DFT results

| crystal | symmetry | system | theory | remark | calculated electronic band gap [eV] | expt. |
|---|---|---|---|---|---|---|
| Cd3Hg2STe4 | Imm2 | - | PBEsol | - | 0.00 | - |
| Ba3SrCl8 | Pm-3m | - | HSE06 | - | 6.34 | - |
| RuSe2 | C2/m | +2.4% shear strain between [001] and [010] | HSE06+D3(BJ) | doubtful: the gap is so narrow that the bands may be crossed or inverted | 0.06 | unstrained RuSe2 (pyrite, Pa-3): optical gap = 1.0 eV (polycrystal) |
| SrScInSnO6 | R3 | - | DD-PBE0 | - | 4.84 | - |
| ilmenite MgO3Sn | - | - | HSE06 | - | 4.48 | MgO3Sn (phase not stated): optical gap = 3.38 eV (film, direct allowed, spray-deposited from 1:1 Mg:Sn solution, annealed at 500 C, Tauc plot) |
| O5PTa | P4/nmm | - | HSE06 | - | 5.49 | - |
| Nb2Pt3Zn | P4/mmm | - | HSE06 | - | 0.00 | - |
| Zr2ScPt3Pd3In3 | Imm2 | - | GAM | - | 0.00 | - |
| ordered Ge0.25Si0.75 | P2/m | - | HISS | - | 0.98 | - |
| N2O2Pt | R-3m | at 3 GPa | CAM-B3LYP+SOC | - | 6.72 | - |
| CdIn2Pd9 | P-3m1 | - | PBEsol | - | 0.00 | - |
| IrMgRuTa | F-43m | - | HSE06 | doubtful | 0.36 | - |
| Cd2OSTe4Zn4 | C2 | - | AM05 | doubtful: the gap is so narrow that the bands may be crossed or inverted | 0.12 | - |
| Al2CuNiPt2Ti2 | P-4m2 | -3% uniaxial strain along [001], other dimensions held | HSE06 | - | 0.00 | - |
| WMoS4 | Cm | - | HLE17 | - | 1.04 | WMoS4 (alloy, P63/mmc): band gap = 1.4 eV (photoluminescence at ambient conditions) |
| AsCaNi2Si | I4mm | - | HSE06 | - | 0.00 | - |
| Cs2CaZn2Se3S | Cm | on the lattice of Cs2SrZn2Se3S | HSE06 | - | 2.84 | - |
| cubic SrF2 | Fm-3m | - | HSE06 | - | 8.92 | - |
| ordered Al0.5Ga0.5Se2 | P1 | - | r2SCAN+D3(BJ) | - | 1.06 | - |
| ordered Sn0.25Si0.75 | Pmm2 | - | HSE06 | - | 0.18 | - |
| ordered SrIrSn0.5Si0.5 | P4mm | - | mBEEF | doubtful: it relaxed to a cell whose proportions differ from the given one's by over 8% | 0.00 | - |
| V2Mn3Al | Cmmm | -0.8% uniaxial strain along [100] | r2SCAN+rVV10 | doubtful | 0.00 | - |
| Ga4LuTi2 | I4/mmm | +3.6% uniaxial strain along [001], other dimensions held | LDA | - | 0.00 | - |
| AgCu2FrSe2 | C2/m | +1% biaxial strain in the (010) plane | HSE06 | - | 2.64 | - |